1. CrMnB8 in P2/m: PET-OMat-S (machine-learned potential) polycrystalline shear modulus in the Voigt-Reuss-Hill approximation 231.4 GPa, polycrystalline Young's modulus (Hill) 536.0 GPa
2. rhombohedral Mg2TiHfO6 in #146: SevenNet-l3i5+D3(BJ) (machine-learned potential) elastic constant C44 72.38 GPa, Voigt-Reuss-Hill Poisson ratio ν_VRH 0.289, polycrystalline P-wave velocity 6.768 km s⁻¹, polycrystalline shear wave velocity 3.684 km s⁻¹, θD from the mean sound velocity 552.7 K
3. monoclinic ZrTaWSi6 in #3: PET-MAD-S 1.6 (machine-learned potential) V/N 15 Å³ per atom
4. TiMoN2 in P3m1: PBE V/N 12 Å³ per atom
5. layered LiTiO2: PBE calculated band gap 0.0 eV
6. trigonal Al4NbC4 in #164: PBE V/N 12 Å³ per atom
7. ScInN2 in P4/mmm, +1.5% uniaxial strain along [001]: PBE harmonic mean of the directional hole effective masses 0.528 m_e, strain-induced change in total energy 1.601 meV per atom, uniaxial stress (+ tensile, − compressive) 2.873 GPa
8. monoclinic Pb6S3Se2Te in #10: PET-OMat-S (machine-learned potential) polycrystalline shear modulus in the Voigt-Reuss-Hill approximation 23.38 GPa, polycrystalline Young's modulus (Hill) 60.23 GPa
9. trigonal Cd2AsCl in #156, +1% [0001] uniaxial strain: PBEsol V/N 29 Å³ per atom
10. TiN (titanium nitride), at the lattice parameters of ZrN: PET-OMAD-S (machine-learned potential) polycrystalline shear modulus in the Voigt-Reuss-Hill approximation 83.25 GPa, polycrystalline Young's modulus (Hill) 197.3 GPa, elastic constant C11 166.1 GPa, elastic constant C12 73.52 GPa, elastic constant C44 123.2 GPa, Voigt-Reuss-Hill Poisson ratio ν_VRH 0.185; vs experiment: unstrained TiN (cubic, Fm-3m): shear modulus = 192 GPa, Poisson's ratio = 0.19; unstrained TiN (rock-salt, Fm-3m): Young's modulus = 466 GPa
11. orthorhombic CdZnSSe in #25, -1% biaxial strain parallel to (010): PBE (remark: doubtful) static εr 11
12. SnGe3Se4, nanosheet, strained -0.8% along both in-plane axes: PBE+SOC (remark: doubtful) electron affinity 3.4 eV
13. hexagonal MoSSe in #187: PBE+D3(BJ) lattice parameter along the a axis 3.209 Å, c lattice constant 12.38 Å, calculated density 6.223 g/cc, average distance from each atom to its closest neighbor 2.463 Å, shortest S–neighbor distance in the first coordination shell 2.414 Å, d_max from S to its first coordination shell 2.414 Å
14. B1 cadmium selenide: LDA (VWN) mean magnitude of the group velocity on the Fermi surface 4.341 10⁵ m/s
15. cubic perovskite cesium calcium fluoride in #221: r2SCAN (remark: without LO-TO splitting) maximum zone-center phonon frequency (no LO-TO splitting) 385 cm^-1
16. orthorhombic Ga2AsSb in #31: PET-OMat-S (machine-learned potential) bulk modulus B 51 GPa
17. triclinic GeSiN2O in #1, ordering with P1 symmetry, 62% of pairs unlike: LDA ΔHf -1.4 eV per atom
18. laitakarite (Bi4Se3), +1.6% biaxial strain parallel to (0001): PBE+D3(BJ) relative change in the (0001) interplanar spacing -1.975 %
19. monoclinic Ni4Si3Ge in #6: PBEsol lattice parameter along the a axis 5.181 Å, cell parameter along the b axis 3.358 Å, c lattice constant 5.584 Å, calculated density 6.693 g/cc, average distance from each atom to its closest neighbor 2.279 Å, conventional unit-cell parameter β 90.07 deg
20. orthorhombic TaIrO4 in #65: CHGNet 0.3.0 (machine-learned potential) (remark: without LO-TO splitting) maximum zone-center phonon frequency (no LO-TO splitting) 613 cm^-1
21. W3Ta2 in Fmmm: PBE calculated density 17.95 g/cc, average distance from each atom to its closest neighbor 2.758 Å, lattice parameter along the a axis 3.215 Å, cell parameter along the b axis 4.605 Å, c lattice constant 22.83 Å, average distance from the Ta site to its 8 nearest neighbors 2.829 Å
22. monoclinic Mn3FeP4 in #6, (010) biaxial strain, ε∥ = +1.5%, ε⊥ = 0: PBE (remark: doubtful) strain-induced change in total energy 7.881 meV per atom
23. rhombohedral Sb2S3 (antimony trisulfide) in #166, -0.75% biaxial strain parallel to (0001): LDA (remark: without LO-TO splitting) maximum zone-center phonon frequency (no LO-TO splitting) 296 cm^-1
24. trigonal LuF3 (lutetium fluoride) in #164, shear strain of +4.5% between the [1-100] and [11-20] directions: PBEsol (remark: without LO-TO splitting) maximum zone-center phonon frequency (no LO-TO splitting) 463 cm^-1; vs experiment: unstrained LuF3 (Pnma): highest zone-centre phonon = 528 cm⁻¹ (295 K, polarized Raman)